DFT results

Within r²SCAN+rVV10, RaPo (Fm-3m) is found to have a ρ_calc of 7.28 g/cm³, an E_hull (compound itself excluded from the hull) of -265 meV/atom and a cohesive energy (E_coh) of 3.81 eV atom⁻¹.
iodargyrite (AgI) was studied in r2SCAN, where its net magnetization equals 0.0 Bohr magnetons per atom.
monoclinic copper scandium titanium sulfide CuScTi2S6 (Cm) was studied in r2SCAN, where its V/N equals 19 A^3/atom.
tetragonal zirconium copper germanide ZrCuGe (I4/mmm) was studied in r2SCAN, where its ρ_calc equals 7.71 g/cm³, its E_hull (compound itself excluded from the hull) equals -44 meV/atom, its cohesive energy (E_coh) equals 5.13 eV atom⁻¹ and its total density of states (TDOS) at E_F equals 0.27 per eV per atom.
the (110) triclinic As1 O6 Sb3 surface (P-1) (against: water) was studied in HSE06, as a correction to r²SCAN+rVV10, where its HSE06 ionization potential equals 5.68 eV and its EA (HSE06) equals 2.48 eV.
Within optB86b-vdW, chalcostibite-type CuSbSe2 is found to have an E_form of -0.1 eV atom⁻¹. When it is measured, the formation enthalpy is -98.5 kJ/mol (298 K, EMF).
shandite-type Pd3Pb2S2 (compare: structure) was studied in RPBE, where its V_0 (RPBE) equals 22.42 A^3/atom and its E_form (GGA-RPBE) equals -0.387 eV atom⁻¹.
Re3ON (P-3m1) was studied in r2SCAN, where its net magnetization equals 0.0 Bohr magnetons per atom.
Nb2Si (P6222) was studied in PBEsol, where its V/N equals 16 A^3/atom.
Within r2SCAN, the (111) surface of Fe3Pd5 (Cmmm) is found to have a WF of 4.4 eV.
Within r²SCAN+rVV10, rhombohedral Ba10 Ge2 O11 (R-3m) is found to have a V/N of 21 A^3/atom.
MgTiPt2 (Fm-3m) was studied in PBEsol, where its V/N equals 15 A^3/atom.
Within a learned potential, on a structure that the potential relaxed and DFT didn't, W2AlB4 (Immm) is found to have an equilibrium volume V_0 from ML force field relaxation only (no DFT relaxation) of 9.42 A^3/atom, a MLIP formation energy (MLIP-relaxed structure, no DFT relaxation) of -0.158 eV atom⁻¹ and an energy relative to competing phases from a machine-learning potential, on a geometry optimized with the potential but not with DFT of 123 meV/atom.
Within r2SCAN, tetragonal scandium gallium telluride Sc2Ga5Te2 (I4/mmm) is found to have an E_form of -0.6 eV atom⁻¹.
defect chalcopyrite CdAl2S4 was studied in r²SCAN+rVV10, where its V/N equals 22 A^3/atom. In experiments on it, the volume is 22.82 Å³/atom (diffraction).
Within r2SCAN, rhombohedral mercury zirconium nitride Hg4Zr11N10 (R-3m) is found to have a ρ_calc of 9.15 g/cm³, an E_hull (compound itself excluded from the hull) of 25 meV/atom, a cohesive energy (E_coh) of 6.06 eV atom⁻¹ and a total density of states (TDOS) at E_F of 0.34 per eV per atom.